SnCd₅Ca₅Li (Imm2) by GAM (remark: doubtful: it includes the strain energy of another functional's geometry) -> heat of formation -0.18 eV/atom
C₅H₁₄ClN₃ (P2₁/c), at 2 GPa by optB88-vdW -> volume 7.7 A^3/atom; vs measured: C5H14ClN3 (P21/c) at ambient pressure: volume = 8.96 Å³/atom (143 K, diffraction)
Ta3Pb (I-42m) by HSEsol -> DOS within ~0.4 eV of E_F 0.410 states/eV per atom
NbTiSc₂Ge₂ (P-4m2), +3% biaxial strain in the (001) plane, other dimensions held by DFT (r2SCAN) -> DOS within ~0.2 eV of E_F 0.654 states/eV per atom, elastic strain energy 24.64 meV per atom, average in-plane stress (σ_xx + σ_yy)/2 (tensile > 0) 6.997 GPa
InAlPt₂Ta₂ (P-4m2) by DFT (r2SCAN) -> volume 19.2 A^3/atom
MoNb₂Ge₂ (P4/mbm) by PET-OMAD-S (machine-learned potential) (remark: without LO-TO splitting) -> highest optical phonon frequency at Γ 295 cm-1
IrKS₂ (P-3m1) by HISS -> calculated E_g^dir 3.199 eV, directionally averaged hole effective mass (harmonic mean) 0.949 m₀, VRH shear modulus G 47.07 GPa, aggregate Young's modulus Y (VRH) 118.8 GPa, elastic constant C11 184.8 GPa, elastic constant C12 60.55 GPa
PtZrSi (Pnma), +1% uniaxial strain along [001] by DFT (PBEsol) -> volume 16.1 A^3/atom; vs measured: unstrained PtZrSi (Pnma): volume = 16.17 Å³/atom (295 K, diffraction)
WCr10 (C2/m) by DFT (r2SCAN) -> minimum first-shell coordination distance d_min of W 2.526 Å, longest W bond length in the first coordination shell 2.915 Å
Sn₃Cd₃Se₅Te (C2/m) by PET-OMAD-S (machine-learned potential) -> heat of formation -0.42 eV/atom
VNiO₃ (R-3) by MACE-MPA-0 (machine-learned potential) -> lowest zone-center optical phonon frequency (negative if imaginary) -41.08 cm-1
ZnSn2O5 (C2/c) by rSCAN -> calculated bandgap 1.66 eV
PtCrHf₂ (P4/mmm) by DFT (PBEsol) -> calculated bandgap 0.00 eV
AlIn₂S₄ (I-4), on the lattice of In2AlSe4 by DFT (PBEsol) -> DOS within ~0.2 eV of E_F 0.354 states/eV per atom
LaPtGeN (P4/nmm) by vdW-DF3-opt2 -> volume 17.5 A^3/atom
SiGe (P-6m2), -1.5% biaxial strain in the (10-10) plane by DFT (r2SCAN) -> lowest zone-center optical phonon frequency (negative if imaginary) 64.76 cm-1
CsSiS₃ (P-1) by DFT (PBEsol) -> heat of formation -0.93 eV/atom
Ti₃Se₄Te₂ (C2/m) by r2SCAN+D3(BJ) -> heat of formation -1.15 eV/atom
PbSnSr₈O₁₂ (R-3) by WC -> calculated bandgap 2.21 eV
Sn₃GeTe₄ (P2/c), +1.5% uniaxial strain along [001] by DFT (PBEsol) (remark: doubtful: the gap is so narrow that the bands may be crossed or inverted) -> calculated E_g^dir 0.081 eV
MnFeIr2Co2In2 (P-4m2), P-4m2 order with 33% unlike pairs by DFT (r2SCAN) -> total magnetic moment per atom 1.26 μB/atom
VNi₂AgS₄ (P-42m), +2% biaxial strain in the (001) plane, other dimensions held by DFT (r2SCAN) -> DOS within ~0.2 eV of E_F 0.489 states/eV per atom, spin polarization around the Fermi energy -95.81 %, highest spin moment of any atom 0.742 Bohr magnetons
In4NPAs2 (P3m1), at 4 GPa by hybrid DFT (HSE06) -> calculated bandgap 0.00 eV
Ge₃Sn₈C (P3m1), -1.5% biaxial strain in the (0001) plane by DFT (PBEsol) -> DOS within ~0.4 eV of E_F 0.198 states/eV per atom, elastic strain energy 4.423 meV per atom, average in-plane stress (σ_xx + σ_yy)/2 (tensile > 0) -1.534 GPa